Calculated properties

## zinc-blende AlP (F-43m), (110) surface, 9.7 Å film
PBE+D3(BJ) results
conduction band minimum below the vacuum level: 4.73 eV

## AlInSO₂ (P1)
MACE-MPA-0 (machine-learned potential) results
V/N: 16.6 Å3/atom

## LaNO4 (I41/amd)
MACE-MPA-0 (machine-learned potential) results
V/N: 12.7 Å3/atom

## zinc blende AlAs, neutral antisite As on the Al sublattice, supercell of 32 atoms, under arsenic-rich conditions
SevenNet-0 (machine-learned potential) results
E_f: 0.68 eV

## tetragonal SrSi₂
SevenNet-0 (machine-learned potential) results
enthalpy of formation: -0.39 eV per atom
measured: formation enthalpy -120.9 kJ/mol (298 K, Knudsen effusion mass spectrometry and weight loss)

## luzonite-type Ga₃InAs₄
PBEsol results
V/N: 24.0 Å3/atom

## PtPd2 (I4/mmm), (001) surface, 17.8 Å film
WC results
D(E) averaged from about 0.2 eV below to about 0.2 eV above EF: 2.136 states/eV per atom

## SnZnN₂(112̄0) (R3m), film thickness 6.8 Å
LDA results
ionisation energy: 5.38 eV

## GeNiSi(1 1 0) (F4̄3m), film thickness 5.9 Å
PBEsol results
D(E) averaged from about 0.2 eV below to about 0.2 eV above EF: 0.557 states/eV per atom

## Pt₂HfS₅Te (Cm)
r²SCAN+D3(BJ) results
V/N: 21.5 Å3/atom

## zinc blende GaN, neutral N vacancy, supercell of 32 atoms
PBEsol results
mean radial shift ⟨Δr⟩ of the defect's first neighbours (negative if inward): -0.048 Å
maximum atomic displacement in the host lattice: 0.048 Å

## Al₄GaP₅(1 0 0) (Imm2), film thickness 5.8 Å
HSE06@PBE results
computed energy band gap: 1.15 eV

## fcc Ag(0 0 1), film thickness 12.2 Å
PBE results
D(E) averaged from about 0.2 eV below to about 0.2 eV above EF: 0.273 states/eV per atom

## Sc₃ThAs₄ (Pm3̄m)
SCAN results
V/N: 22.8 Å3/atom

## Zr2CN (P4/mmm)
PET-OMAD-S (machine-learned potential) results
bulk elastic modulus: 231 GPa

## MgO (Fm3̄m), O-site N, 1 of 16 replaced
PBEsol results
net spin magnetic moment per cell: 1 μ_B
largest local spin magnetic moment μ_spin: 0.436 μ_B

## omega-phase Hf(0001), film thickness 13.1 Å
PBE results
D(E) averaged from about 0.2 eV below to about 0.2 eV above EF: 0.691 states/eV per atom

## SnGeBi₄Te₈ (C2/m), 2D form, layer number N = 1
HSE06@PBE results
computed energy band gap: 1.04 eV

## WSiC₂ (R3m), neutral Si vacancy, 28-atom cell, μi = μi(pure element)
PET-MAD-S 1.6 (machine-learned potential) results
E_f: 4.13 eV

## PdAs₂ (C2/c), Pd-site Pt, 1 of 18 replaced
PBE results
remark: doubtful: it includes the strain energy of another functional's geometry
substitution energy: -0.20 eV

## ZnMgSe₂(112̄0) (R3m), film thickness 8.3 Å
PBE results
conduction band minimum below the vacuum level: 3.74 eV

## Pd₃Na(1 0 0) (I4/mmm), film thickness 3.9 Å
PBEsol results
work function φ: 3.41 eV

## Mo₄Se₅S₃ (Cm), 2D form, layer number N = 1
LDA results
remark: doubtful
conduction band minimum below the vacuum level: 4.30 eV

## PaNa₃F₈ (I4/mmm), Na-site Sr (site 1 of 2), 1 of 6 replaced
B3LYP results
computed max. energy gap near EF: 5.781 eV
net spin magnetic moment per cell: 1 μ_B
largest local spin magnetic moment μ_spin: 0.533 μ_B